{"compound": "ordered Cd0.125Zn0.875S", "space_group": "P3m1", "system": "Li incorporated on the Cd sublattice, on 1 of 4 sublattice sites", "method": "GGA-PBE", "remark": "doubtful: the moment doesn't fit the electron count, so bands are partly filled on this k-mesh", "net spin magnetic moment per cell [μ_B]": 0.534, "maximum site-projected spin moment [μ_B]": 0.064}
{"compound": "(001) rock salt zinc(II) oxide surface", "system": "slab thickness = 12.8 Å", "method": "GGA-PBEsol", "electron affinity χ [eV]": 4.4, "experimental value": "ZnO (wurtzite, P63mc): electron affinity = 4.35 eV"}
{"compound": "(100) ordered InAs0.5Sb0.5 surface", "space_group": "Pmn2_1", "system": "slab thickness = 6.8 Å", "method": "GGA-PBE", "average distance from each atom to its closest neighbor [angstrom]": 2.724, "distance between the top and bottom atomic planes of the slab [angstrom]": 5.247, "minimum interatomic distance [angstrom]": 2.658}
{"compound": "NbSiC2", "space_group": "P6_3mc", "method": "GGA-PBE", "a-axis lattice constant [angstrom]": 3.207, "c-axis lattice parameter [angstrom]": 11.13}
{"compound": "ordered In0.5Al0.5N", "space_group": "P3m1", "system": "neutral N monovacancy (site 5 of 6), 36-atom simulation cell", "method": "WC", "remark": "doubtful: the moment doesn't fit the electron count, so bands are partly filled on this k-mesh", "net spin magnetic moment per cell [μ_B]": 0.818, "maximum site-projected spin moment [μ_B]": 0.125}
{"compound": "(11-20) ordered MgS0.5Se0.5 surface", "space_group": "P3m1", "system": "slab thickness = 8.3 Å", "method": "GGA-PBE", "average distance from each atom to its closest neighbor [angstrom]": 2.451, "distance between the top and bottom atomic planes of the slab [angstrom]": 6.793, "minimum interatomic distance [angstrom]": 2.369}
{"compound": "Ag2TiWO6", "space_group": "R3", "method": "GGA-PBEsol", "formation enthalpy [eV per atom]": -1.8}
{"compound": "Re2SbS2", "space_group": "P2_1/m", "method": "SCAN", "mean density of states in a window of roughly ±0.4 eV centred on E_F [states/eV per atom]": 0.459}
{"compound": "ordered Ge0.1Si0.9", "space_group": "R3m", "system": "Ga incorporated on the Si sublattice (site 5 of 9), on 1 of 36 sublattice sites", "method": "GGA-PBEsol", "a-axis lattice constant [angstrom]": 3.857, "c-axis lattice parameter [angstrom]": 47.41, "average distance from the impurity site to the 4 nearest atoms [angstrom]": 2.407, "relative change in volume per atom [%]": 0.302}
{"compound": "hexagonal lithium peroxide", "space_group": "P6_3/mmc", "system": "N incorporated on the O sublattice, on 1 of 16 sublattice sites", "method": "GGA-PBE", "net spin magnetic moment per cell [μ_B]": 1.001, "maximum site-projected spin moment [μ_B]": 0.426}
{"compound": "CrReO4", "space_group": "P-43m", "system": "N incorporated on the O sublattice, 3.12% N doping", "method": "GGA-PBEsol", "remark": "doubtful: the moment doesn't fit the electron count, so bands are partly filled on this k-mesh", "net spin magnetic moment per cell [μ_B]": 36.85, "maximum site-projected spin moment [μ_B]": 2.904}
{"compound": "(010) PbHfS3 surface", "space_group": "Pnma", "system": "slab thickness = 3.8 Å", "method": "HSE", "calculated minimum direct band gap [eV]": 3.305}
{"compound": "ordered Ga0.5Al0.5N", "system": "(11-20) film, ca. 8 Å thick", "method": "GGA-PBE", "a-axis lattice constant [angstrom]": 5.143, "unit-cell parameter b [angstrom]": 5.493, "average distance from each atom to its closest neighbor [angstrom]": 1.872, "thickness d from the bottommost to the topmost atom [angstrom]": 6.463}
{"compound": "In2AlP3", "space_group": "P3m1", "system": "neutral P-on-Al antisite defect, 24-atom host supercell, chemical potentials taken from the elemental phases", "method": "SCAN", "defect formation energy [eV]": 3.2}
{"compound": "ordered NiGe0.25Si0.75", "space_group": "Pmm2", "method": "r²SCAN", "c-axis lattice parameter [angstrom]": 4.699, "mass per unit volume [g/cc]": 6.917, "average distance from each atom to its closest neighbor [angstrom]": 2.327, "mean interatomic distance between germanium and its 10 nearest neighbouring atoms [angstrom]": 2.544}
{"compound": "silver diphosphide (AgP2)", "space_group": "P2_1/c", "method": "GGA-PBEsol", "formation enthalpy [eV per atom]": 0.0, "experimental value": "formation enthalpy = -46.05 kJ/mol"}
{"compound": "HfNbN2", "space_group": "P-6m2", "method": "PET-OMat-S (machine-learned potential)", "atomic volume [Å³/atom]": 11}
{"compound": "Mo3SeS5", "system": "sheet", "method": "GGA-PBE", "average in-plane Young's modulus of the sheet [N/m]": 120.0}
{"compound": "zinc blende tantalum monocarbide", "method": "PET-MAD-S 1.6 (machine-learned potential)", "Hill shear modulus [GPa]": 79.96, "Young's modulus (Voigt–Reuss–Hill average) [GPa]": 214.5, "elastic constant C11 [GPa]": 318.8, "elastic constant C12 [GPa]": 178.2, "elastic constant C44 [GPa]": 87.11, "experimental value": "TaC (Fm-3m): shear modulus = 216 GPa (room-temperature experiment of Brown et al. 1966); TaC (face-centered cubic, Fm-3m): Young's modulus = 537 GPa"}
{"compound": "(010) ordered Mg0.25Cd0.75S surface", "space_group": "P2_1/m", "system": "slab thickness = 5.7 Å", "method": "PBEsol+D3", "remark": "doubtful: it includes the strain energy of another functional's geometry", "γ_surf [J m-2]": 1.2}
{"compound": "(100) D022 titanium trialuminide surface", "system": "slab thickness = 9.6 Å", "method": "GGA-PBE", "mean density of states in a window of roughly ±0.2 eV centred on E_F [states/eV per atom]": 0.723}
{"compound": "PbSnSeTe", "space_group": "R3m", "system": "(11-20) surface, 6.6 Å film", "method": "r²SCAN", "calculated minimum direct band gap [eV]": 0.627}
{"compound": "(11-20) BaAlSi surface", "space_group": "P-6m2", "system": "slab thickness = 6.4 Å", "method": "DFT-LDA", "E_vac − E_F [eV]": 3.3}
{"compound": "rhombohedral BiAlO3", "space_group": "R3c", "method": "HSE06@PBE", "calculated minimum direct band gap [eV]": 4.383}
{"compound": "MgFeF4", "system": "(100) film, about 10 Å thick ({110} on the underlying tetragonal axes)", "method": "GGA-PBEsol", "maximum site-projected spin moment [μ_B]": 3.461}
{"compound": "CoAg", "space_group": "P-6m2", "method": "PET-OMat-S (machine-learned potential)", "bulk elastic modulus [GPa]": 125}
{"compound": "ZrMoSe4", "space_group": "P-6m2", "system": "neutral Zr-on-Mo antisite, 24-atom cell, from the pure elements", "method": "rVV10", "defect formation energy [eV]": -1.5}
{"compound": "ordered InP0.5Sb0.5", "space_group": "R3m", "method": "GGA-PBE", "a-axis lattice constant [angstrom]": 4.449, "c-axis lattice parameter [angstrom]": 21.91}
{"compound": "LiAgTa2O6", "space_group": "R32", "method": "SevenNet-l3i5 (machine-learned potential)", "bulk elastic modulus [GPa]": 144}
{"compound": "InGa3Al2P6", "space_group": "P3m1", "system": "neutral In-on-Ga antisite defect (site 2 of 3), 36-atom host supercell, chemical potentials taken from the elemental phases", "method": "GGA-PBEsol", "remark": "doubtful: it includes the strain energy of another functional's geometry", "defect formation energy [eV]": 0.3}
{"compound": "(100) orthorhombic palladium monosilicide surface", "system": "slab thickness = 11.1 Å", "method": "optB88-vdW", "E_vac − E_F [eV]": 4.9}
{"compound": "NbSeTe", "space_group": "P6_3mc", "system": "sheet, number of layers: 2", "method": "PBE+D3(BJ)", "remark": "doubtful", "E_vac − E_F [eV]": 5.0}